When RuNbN (No. 129) is calculated with PET-OMat-S (machine-learned potential), the bulk modulus is 274 GPa.
We ran LDA on B2 CsBr and found that its longitudinal speed of sound in a polycrystal is 2.748 km/s, its transverse speed of sound in a polycrystal is 1.570 km/s and its elastic Debye temperature is 158.4 K. In the lab, it shows a longitudinal speed of sound of 2.464 km/s (CsCl structure, polycrystal, derived from elastic constants and density, VRH average), a transverse speed of sound of 1.393 km/s (CsCl structure, polycrystal, derived from elastic constants and density, VRH average) and a Debye temperature of 125 K.
We ran PBEsol on Mo2TaNb (No. 225) (on the lattice of NbWMo2) and found that its resistivity at 300 K is 3.8 μΩ cm.
When φ-In2Ag is calculated with MACE-MPA-0 (machine-learned potential), the volume is 23.3 Å³/atom. Experimentally, it has a volume of 22.17 Å³/atom (diffraction).